Calculated properties

Nb₃ZrO₈ (Cmmm), +3.6% biaxial strain parallel to (010), zero out-of-plane strain by SevenNet-l3i5 (machine-learned potential) → energy difference ΔE with respect to the unstrained lattice 49.48 meV atom⁻¹, mean biaxial stress (tension positive) 19.36 GPa
CoIrRu₂CuAl₅ (Pm) by DFT-PBEsol → average volume per atom 12.8 A^3/atom
Co₄GeSi₃ (R3), -1% [112̄0] uniaxial strain by DFT-PBE → energy difference ΔE with respect to the unstrained lattice 1.031 meV atom⁻¹, uniaxial tensile stress (negative in compression) -2.771 GPa
Ba₂ZrHfO₆ (Fm3̄m) by DFT-PBE → me* 0.47 mₑ
TaNbS₃Se (P3m1), +1.6% biaxial strain parallel to (0001), zero out-of-plane strain by revTPSS → near-Fermi-level density of states (DOS, window half-width ≈ 0.2 eV) 0.842 states/eV per atom
SnSi9 (Imm2) by GFN1-xTB (tight binding) → average volume per atom 22.7 A^3/atom
MgHg2CoO4 (Cm), on the lattice of MgCd2CoO4 by optB88-vdW → magnetic moment per atom 0.00 μB/atom
SnSi₇ (P4̄m2) by DFT (r2SCAN) → G_Hill 60.31 GPa, Young's modulus (Voigt–Reuss–Hill average) 147.1 GPa, elastic modulus C11 176.3 GPa, elastic modulus C12 29.44 GPa, elastic modulus C13 56.49 GPa
CdZn₃Se₂Te₂ (Pm), at 0.5 GPa by DFT (r2SCAN) → me* 0.11 mₑ
PtAuRuAl (Pmmm), at 9 GPa by DFT-PBEsol → average volume per atom 14.1 A^3/atom
Mo₄S₃Se₄Te (P3m1) by r²SCAN+D3(BJ) → heat of formation -0.78 eV per atom
InGaP₂ (Pmn2₁), +2% [100] uniaxial strain by DFT (LDA) → me* 0.07 mₑ; vs experiment: InGaP2 (alloy, F-43m): electron mass 0.092 m_e (film, optically detected cyclotron resonance)